Calculated properties

Crystal; Symmetry; System; Method; Result; experiment
rhombohedral Cd3In2Se6; R3, no. 146; -; r²SCAN+rVV10; heat of formation -0.7 eV per atom; -
orthorhombic SrAg2SiS4; I222, no. 23; -; r²SCAN; high-frequency dielectric constant ε_∞ (r2SCAN) 5.84; -
HfNb6Mo2; C2/m; (11-3) surface; r²SCAN; surface energy 2.3 J/m^2; -
tetragonal Sc2GeSe; I4_1/amd, no. 141; -; the RPA on formation and cohesion (on r²SCAN's orbitals); "energy of formation from the elements within the RPA -1.35 eV per atom; RPA cohesive energy 4.88 eV per atom"; -
orthorhombic NiRu3Ga4; Pmmm, no. 47; -; r²SCAN; V/N 13 A^3/atom; -
tetragonal Li2Pd6B; P4/mmm, no. 123; -; r²SCAN; net magnetic moment μ 0.0 Bohr magnetons per atom; -
Ba2OTe; P4/nmm; (110) surface; r²SCAN; surface energy 0.3 J/m^2; -
KFeP2O7; P21/c; -; r²SCAN+U; V/N 13 A^3/atom; volume = 13.10 Å³/atom (diffraction)
orthorhombic Na4Mn2O5; Fddd, no. 70; -; r²SCAN; net magnetic moment μ 0.0 Bohr magnetons per atom; -
orthorhombic TiO(SO4)·H2O; P2_12_12_1, no. 19; -; r²SCAN+rVV10; "shear modulus 29 GPa; modulus of elasticity in tension 71 GPa"; -
KAlH4; P4/mmm; -; r²SCAN; heat of formation -0.2 eV per atom; KAlH4 (Pnma): formation enthalpy = -183.7 kJ/mol, or -0.3173 eV/atom (single crystal, 298 K)
Li2CaSiS4; I-42m; (101) surface; r²SCAN; surface energy 0.5 J/m^2; -
orthorhombic HfMoO4; Cmmm, no. 65; (010)-oriented surface; r²SCAN; surface energy 0.9 J/m^2; -
monoclinic Fe2P3O10; P2_1/m, no. 11; -; r²SCAN+U; "shear modulus 47 GPa; modulus of elasticity in tension 123 GPa"; -
Nb3Al2; I4/mmm; -; r²SCAN; V/N 17 A^3/atom; -
orthorhombic Zr3Cu4Ge4; Immm, no. 71; -; r²SCAN; heat of formation -0.5 eV per atom; -
B3 magnesium telluride; -; -; r²SCAN; "calculated density 3.73 g/cm³; energy above the lowest-energy combination of other phases -525 meV per atom; cohesive energy per atom 3.05 eV per atom"; "MgTe (phase not stated): cohesive energy = 571 kJ/mol (heats of formation); MgTe (wurtzite, P63mc): density = 3.85 g/cm³"
rhombohedral tellurium trioxide; R-3c, no. 167; (01-15)-oriented surface; r²SCAN; surface energy 1.6 J/m^2; -
orthorhombic Sc6Ni2Si; Immm, no. 71; -; r²SCAN; bulk elastic modulus 82 GPa; -
Ba3MgSi2O8; P-3m1; -; r²SCAN; "calculated density 5.18 g/cm³; cohesive energy per atom 6.07 eV per atom"; -
rhombohedral BaMo6S8; R-3, no. 148; -; GGA-PBEsol; bulk elastic modulus 64 GPa; -
tetragonal CaBeO2; I-42d, no. 122; -; G0W0 with the Bethe-Salpeter equation (from r²SCAN); "calculated optical energy gap from BSE on top of G0W0 7.17 eV; lowest G₀W₀-BSE excitation energy at Q = 0 7.17 eV; binding energy E_b of the lowest singlet exciton (G₀W₀ bands) 0.545 eV"; -
orthorhombic bismuth trifluoride; -; -; r²SCAN; net magnetic moment μ 0.0 Bohr magnetons per atom; -
orthorhombic TaCoB2; Pnma, no. 62; (410)-oriented surface, spin polarization neglected; r²SCAN; E_vac − E_F 4.5 eV; -